DFT results

compound  symmetry  system  theory  volume [Å³/atom]  lab value
HgGa2F6  Fd-3m, cubic  -  r²SCAN+rVV10  14.3  -
K3Na3(BO3)2  R-3c, rhombohedral  -  r²SCAN0  14.5  -
Ba2La5Cu10Au2  R-3m, rhombohedral  -  r2SCAN  24.4  -
Ti19N20  P4/mmm, tetragonal  -  r2SCAN  9.9  -
Li3Ca9Nd3Mg34Zn9  R3m, rhombohedral  -  r2SCAN  23.6  -
Ni4Ga3Sb  Im-3m, cubic  -  r²SCAN+rVV10  12.9  -
La4Cu3RhO12  P2_1/c, monoclinic  -  r2SCAN  11.9  -
BaHfTe3  Pnma, orthorhombic  -  r²SCAN+rVV10  33.3  -
Ba2Sc2(B2O5)(BO3)2  C2/c, monoclinic  -  r2SCAN  12.3  volume = 12.30 Å³/atom (diffraction)
Li2Sn2TeSe2  R-3m, rhombohedral  -  r²SCAN+rVV10  24.8  -
Ti2Ta2AlC3  R-3m, rhombohedral  -  r2SCAN  12.2  -
BeB2O4  Cc, monoclinic  -  r2SCAN  7.1  -
CsMg4As3  P4/mmm, tetragonal  -  r2SCAN  27.1  -
Au17InAl18S36  Amm2, orthorhombic  -  HSE06  19.6  -
TlV5S10  Cm, monoclinic  -  r2SCAN  23.0  -
TiZnGa2  Pmma, orthorhombic  -  r2SCAN  14.8  -
GeNb4Se8  R3m  -  r²SCAN+rVV10  22.2  -
Cs2Ca4SiAs2  I4/mmm, tetragonal  -  r2SCAN  34.8  -
Mg2SnSiAs4  I-4, tetragonal  -  r²SCAN+rVV10  25.2  -
CaCoPt5Sb  P4/mmm, tetragonal  -  r2SCAN  16.2  -
BaBe2O3  Cmcm, orthorhombic  -  r2SCAN  13.6  -
NaCaZrNbO6  P21  -  r2SCAN  12.3  -
MnAuO2  C2/m, monoclinic  -  PBEsol  12.1  -
KLaNiWO6  P2_1/m, monoclinic  -  HSE06  12.3  -
Li2ZrSnS4  P2/c, monoclinic  -  r²SCAN+D3  19.6  -
Tl2Sr3O4  P-3m1, trigonal  -  r²SCAN+rVV10  18.9  -
HgMo2O7  Cmc2_1, orthorhombic  -  r²SCAN+D4  12.6  -
IrPt2  P-3m1, trigonal  spin polarization neglected  r2SCAN  14.9  -
ZnSiO2(OH)2  Pc, monoclinic  -  r²SCAN+D4  9.8  -
Ca2Zr4C3O3  P2_1/m, monoclinic  -  r2SCAN  13.1  -
NaCa15Ir8Ta8O48  P1  -  r2SCAN  11.8  -
Cs3K2Ti8O18  Pm  -  r2SCAN  15.4  -